First-principles data

1. Ba3SrMn2O6 (space group C2): MACE-MPA-0 (machine-learned potential) lowest optical phonon at the zone centre (negative if imaginary) -33.42 cm⁻¹
2. SiO2 (space group P6322): WC volume 15.5 Å³ per atom [measured: SiO2 (P3121): volume 12.56 Å³/atom (diffraction)]
3. PbCdSTe (space group R3m), -3% biaxial strain in the (0001) plane: HSE06 lattice constant a 4.124 Å, lattice constant c 42.76 Å, density 7.582 g/cm³, mean distance to the nearest neighbour 2.908 Å, shortest distance from Cd to its first shell of neighbours 2.753 Å, longest distance from Cd to its first shell of neighbours 3.029 Å
4. BaPbTiSe4 (space group P21/m): LAK mean electron mass 0.74 electron masses
5. Mg2ZnHgTe4 (space group Pm, no. 6): revM11 calculated band gap 5.96 eV
6. PtNb2S4Se2 (space group C2/m), -2.4% biaxial strain in the (010) plane: r²SCAN+D3(BJ) lattice constant a 11.88 Å, lattice constant b 3.330 Å, lattice constant c 9.698 Å, density 6.370 g/cm³, mean distance to the nearest neighbour 2.414 Å, shortest distance from S to its first shell of neighbours 2.308 Å
7. MnFeGe (space group Pmmn, no. 59), +1.6% equibiaxial strain in (001): HSE06 density of states within about 0.2 eV of the Fermi level 0.390 states/eV per atom, spin polarisation near the Fermi level -9.23 %, largest spin moment on one atom 3.660 μB
8. MoSnTe4 (space group Cmc21, no. 36): HSE06 calculated band gap 0.00 eV
9. HfSi6CGe6 (space group Cm, no. 8): HSE06 (remark: doubtful: it includes the strain energy of another functional's geometry) energy of formation 0.23 eV per atom
10. ScMn2 (space group Fd-3m, no. 227): PBEsol lowest optical phonon at the zone centre (negative if imaginary) 143.4 cm⁻¹
11. Ba2ScBiSn2O9 (space group Cmmm, no. 65): PBEsol onset of strong absorption (10 per μm) 2.985 eV, reflectance at 589 nm 20.46 %, refractive index at 589 nm 2.652, extinction coefficient at 589 nm 0.000, refractive index at 193 nm 2.133, extinction coefficient at 193 nm 1.304
12. Na4KI5 (space group R-3m, no. 166): GW (G₀W₀@r²SCAN) calculated band gap 5.92 eV
13. MnFe2Al3 (space group Cmmm, no. 65), at p = 6 GPa: PBEsol lattice constant a 3.981 Å, lattice constant b 12.02 Å, lattice constant c 2.883 Å, density 5.961 g/cm³, mean distance to the nearest neighbour 2.435 Å, shortest distance from Mn to its first shell of neighbours 2.458 Å
14. In3GaAs3P (space group P4/mmm), +2.4% biaxial strain in the (001) plane: SCAN density of states within about 0.2 eV of the Fermi level 0.560 states/eV per atom
15. TiTaSe4 (space group C2/m, no. 12): r²SCAN+rVV10 energy of formation -1.12 eV per atom
16. FeCo5Cd2 (space group I4/mmm, no. 139): MACE-MPA-0 (machine-learned potential) (remark: without LO-TO splitting) top optical phonon 247 cm⁻¹
17. CoV (space group Pm-3m, no. 221), under uniaxial strain of +0.5% in the [110] direction: PBEsol+SOC net moment 0.91 μB per atom
18. Na2FeC5N6H4O3 (space group Pnnm, no. 58): PET-MAD-S 1.6 (machine-learned potential) volume 13.2 Å³ per atom [measured: volume 13.47 Å³/atom (100 K, diffraction)]
19. PbHg3SSe3 (space group P3m1, no. 156), -4.5% equibiaxial strain in (0001): vdW-DF3-opt2 volume 29.4 Å³ per atom
20. K4PtP2 (space group R-3m, no. 166): PBEsol volume 32.9 Å³ per atom
21. CrCo2Ge (space group P4/mmm): PBEsol net moment 1.00 μB per atom
22. Cd4Bi2O (space group I4/mmm, no. 139): PBEsol volume 23.2 Å³ per atom
23. C4H10N4O2 (space group P21/c, no. 14), sheared by +1.8% between the [010] and [001] axes: r²SCAN+D3(BJ) mean electron mass 2.58 electron masses
24. Ba2Pb2As2O (space group I4/mmm, no. 139): MACE-MPA-0 (machine-learned potential) shear modulus (Hill average) 20.87 GPa, Young's modulus (Hill average) 53.23 GPa, elastic constant C11 75.72 GPa, elastic constant C12 28.44 GPa, elastic constant C13 20.45 GPa, elastic constant C33 67.08 GPa
25. Al4GaP5 (space group I-4, no. 82), cell parameters taken from Al4GaAs5: PBEsol hole mass (harmonic mean over directions) 0.276 m_e, shear modulus (Hill average) 43.83 GPa, Young's modulus (Hill average) 102.1 GPa, elastic constant C11 102.0 GPa, elastic constant C12 21.63 GPa
26. GeSb4Se7 (space group P-3m1, no. 164), under uniaxial strain of +0.5% in the [1-100] direction: HSE06 calculated smallest direct gap 0.363 eV
27. V5S4 (space group I4/m), +0.5% uniaxial strain along [001]: MS-B86bl density of states within about 0.2 eV of the Fermi level 0.611 states/eV per atom
28. LaIrRhPt3 (space group Imma, no. 74): PBEsol volume 17.8 Å³ per atom
29. LiAgC2 (space group P-6m2), -1.5% biaxial strain in the (0001) plane: LDA calculated smallest direct gap 2.092 eV
30. C5H10CdN4O4S2 (space group P212121, no. 19), at p = 2 GPa: r²SCAN+D4 (remark: doubtful) hole mass (harmonic mean over directions) 6.140 m_e
31. Ta4FeP (space group P4/mcc), +2.4% biaxial strain in the (001) plane, other dimensions held: SOGGA reflectance at 589 nm 57.17 %, refractive index at 589 nm 4.434, extinction coefficient at 589 nm 3.447, refractive index at 193 nm 1.816, extinction coefficient at 193 nm 2.647
32. MgCu2WN4 (space group I-42m), -1.5% uniaxial strain along [100]: v2-sregTM calculated band gap 0.00 eV